DFT results

formula & symmetry & case & lab value & functional & remark & result \\
\hline
GaB2N2P & I-4m2 & +2.4% biaxial strain in the (001) plane, other dimensions held & - & DFT (PBEsol) & without LO-TO splitting & top zone-centre optical mode 884 cm⁻¹ \\
Cd₃SSeTe & P3m1, trigonal & - & - & HSE06 hybrid DFT & - & calculated band-gap energy 0.00 eV \\
Al₂SSeTe & Cm, monoclinic & - & - & DFT (PBEsol) & - & calculated direct gap Eg,dir 1.168 eV \\
CaGa₂Si₂ & P6₃/mmc, hexagonal & - & - & r2SCAN meta-GGA & - & calculated band-gap energy 0.00 eV \\
B4Se4ClF3 & Amm2 & - & - & SevenNet-l3i5+D3(BJ) (machine-learned potential) & - & maximum phonon frequency at Γ (simulation cell) 1242 cm⁻¹ \\
ZrPd₂In & Fm3̄m, cubic & - & band gap 0 eV (Heusler, a metal, no gap) & HISS & - & calculated band-gap energy 0.00 eV \\
MgHg₂Te₃ & Cmc2₁, orthorhombic & - & - & r2SCAN meta-GGA & - & mean atomic volume 34.9 Å³ per atom \\
InGaN₂ & R3̄m, rhombohedral & at a pressure of 1.5 GPa & - & DFT (PBEsol) & without LO-TO splitting & top zone-centre optical mode 568 cm⁻¹ \\
LiTiCu₄ & F4̄3m, cubic & - & - & BEEF-vdW & - & formation energy per atom 0.02 eV/atom \\
B₄NP₃ & P3m1, trigonal & - & - & DFT (PBEsol) & - & mean atomic volume 10.2 Å³ per atom \\
BaAlGaPo4 & I222 & - & - & PET-MAD-S 1.6 (machine-learned potential) & - & B0 22 GPa \\
MgPb₃Sn₂Se₆ & P3m1, trigonal & - & - & r2SCAN meta-GGA & - & cell parameter a 4.242 Å; lattice parameter c 20.99 Å; density 6.890 g/cm3; average nearest-neighbor distance 2.981 Å \\
CsTlTeSe₄ & Cm, monoclinic & - & - & DFT (PBEsol) & doubtful & static k value 25.1 \\
GaAlN₂ & Pmmn, orthorhombic & -3% (100) biaxial strain & - & r2SCAN meta-GGA & - & calculated direct gap Eg,dir 2.989 eV \\
Ti₃MgN₂ & P6₃/mmc, hexagonal & - & - & PET-MAD-S 1.6 (machine-learned potential) & - & B0 143 GPa \\
CdHgZn₂Te₄ & Cm, monoclinic & - & - & DFT-LDA & - & formation energy per atom -0.31 eV/atom \\
Ca₂SiO₄ & Fddd, orthorhombic & - & Ca2SiO4 (P21/c): volume 12.32 Å³/atom (diffraction) & r2SCAN meta-GGA & - & mean atomic volume 13.1 Å³ per atom \\
PbO₂ & I4₁/amd, tetragonal & - & PbO2 (P42/mnm): volume 13.87 Å³/atom (diffraction) & MS1 & - & mean atomic volume 16.5 Å³ per atom \\
Y2AgGe & Amm2 & - & - & r²SCAN+rVV10 & - & calculated band-gap energy 0.00 eV \\
NiZrF₆ & Fm3̄m, cubic & - & - & AM05+U & - & magnetic moment per atom 0.25 μB/atom \\
Hf₂V₃Pt & R3̄m, rhombohedral & - & - & r2SCAN meta-GGA & - & mean atomic volume 16.3 Å³ per atom \\
Mg₄InGaP₂N₈ & Pm, monoclinic & - & - & MACE-MPA-0 (machine-learned potential) & without LO-TO splitting & top zone-centre optical mode 870 cm⁻¹ \\
Mg₃GaO & Pm3̄m, cubic & - & - & HSE06 hybrid DFT & - & D(E) averaged from about 0.2 eV below to about 0.2 eV above EF 0.242 states/eV per atom \\
Pt₂TeSSe₂ & C2/m, monoclinic & - & - & BEEF-vdW & doubtful: it relaxed to a cell whose proportions differ from the given one's by over 8% & mixing enthalpy with respect to P2/m PtSSe and P2/m PtTeSe 15.14 meV/atom \\
Zr₂TiCu & P4/mmm, tetragonal & - & - & r²SCAN+rVV10 & - & mean atomic volume 18.5 Å³ per atom \\
ZrNi3Si2 & P6/mmm & - & - & r2SCAN meta-GGA & doubtful; without LO-TO splitting & top zone-centre optical mode 455 cm⁻¹ \\
rock-salt NaCl & - & - & volume 21.99 Å³/atom (293 K, diffraction) & WC & - & mean atomic volume 22.1 Å³ per atom \\
Ti₃Au₂Pb & P4/mmm, tetragonal & - & - & HSE06 hybrid DFT & - & magnetic moment per atom 0.63 μB/atom \\
SrTiO3 & R3c & - & SrTiO3 (cubic perovskite): smallest direct gap 3.75 eV (298 K, Gamma-Gamma) & HSE06 hybrid DFT & - & calculated direct gap Eg,dir 3.635 eV \\
Nb₄MoWC₂N₄ & Cm, monoclinic & - & - & HSE06 hybrid DFT & - & calculated band-gap energy 0.00 eV \\
InGa₃Sb₂As₂ & R3m, rhombohedral & - & - & HSE06 hybrid DFT & - & formation energy per atom -0.31 eV/atom \\
RhPdCuAl & F4̄3m, cubic & at a pressure of 6 GPa & - & r2SCAN meta-GGA & - & mean atomic volume 12.8 Å³ per atom \\